First-principles data

Q: What does DFT (PBE) give for MgAu<sub>3</sub> intermetallic [I4/mmm]?
A: The energy of formation is -0.41 eV/atom.

Task: estimate the r2SCAN+rVV10 result for CoSn-type PtTl.
Answer: net moment 0.00 μB/atom

Task: estimate the DFT (r2SCAN) result for CoPd<sub>3</sub>Be<sub>4</sub> intermetallic [P4/mmm].
Answer: net moment 0.00 μB/atom

Task: estimate the PBEsol+DMFT at 600 K with J = 0.93 eV and no U on the anions result for the actinium nickel technetium oxide Ac<sub>2</sub>NiTcO<sub>6</sub> [P4/mmm] (j: 0.93, double counting: following, kelvin: 600).
Answer: magnetic ions' share of the states at the poorer edge of the gap by DMFT, taken as 0 if there is no gap or a wide band sets it 2 %

Q: What does DFT (r2SCAN) give for the sodium vanadium hydride NaV<sub>2</sub>H<sub>6</sub> [P4/mmm]?
A: The largest atomic moment is 1.59 μB, the magnetisation is 0.00 T, the size of the spin polarisation at Fermi level is 0.0 % and the lead of parallel spins over the best other order is -91 meV per magnetic atom.

Task: estimate the r2SCAN+rVV10 result for BP<sub>2</sub> [Cmc2<sub>1</sub>].
Answer: energy of formation -0.29 eV/atom

Q: What does r2SCAN+rVV10 give for BiCu3O2(SeO3)2Cl [Pmmn]?
A: The density is 5.50 g/cm³, the energy above competing phases is -13 meV/atom and the cohesive energy is 3.94 eV/atom.
When BiCu3O2(SeO3)2Cl (Pmmn) is measured, the density is 5.42 g/cm³ (francisite, calculated from X-ray cell).

Task: estimate the r2SCAN+rVV10 result for LaNiO3 [R-3c].
Answer: energy of formation -2.56 eV/atom

Task: estimate the DFT (PBE) result for LaIr2P2 [C2].
Answer: energy of formation -1.03 eV/atom

Task: estimate the DFT (r2SCAN) result for CSTi<sub>2</sub> [P6<sub>3</sub>/mmc].
Answer: volume 12.5 Å³/atom
Experiment gives CSTi2 (P63/mmc) a volume of 12.49 Å³/atom (diffraction).

Task: estimate the hybrid DFT (HSE06) result for β-NaSn.
Answer: computed least direct gap 0.75 eV

Q: What does DFT (r2SCAN) give for LiOsO4 [C2/m]?
A: The volume is 10.9 Å³/atom.

Task: estimate the PET-OMAD result for B<sub>2</sub>BaO<sub>6</sub>Zr [R-3].
Answer: rise of pressure for each kelvin at fixed volume and 300 K by a learned potential 2.25 MPa/K

Q: What does DFT (PBE) give for As<sub>2</sub>B<sub>4</sub>V<sub>3</sub> [P-3m1]?
A: The volume is 10.6 Å³/atom.

Q: What does r2SCANh give for CuLaOS [P4/nmm]?
A: The computed least direct gap is 2.72 eV, the density is 6.15 g/cm³ and the energy above competing phases is -34 meV/atom.
Experimentally, it has a band gap of 3.1 eV (298 K) and a density of 6.14 g/cm³ (measured density).

Q: What does DFT (r2SCAN) give for the manganese phosphide Mn<sub>2</sub>P [Pnma]?
A: The density is 6.50 g/cm³, the cohesive energy is 3.83 eV/atom and the states at Fermi level is 0.249 per eV per atom.
In the lab, Mn2P (P-62m) shows a density of 6.333 g/cm³ (X-ray).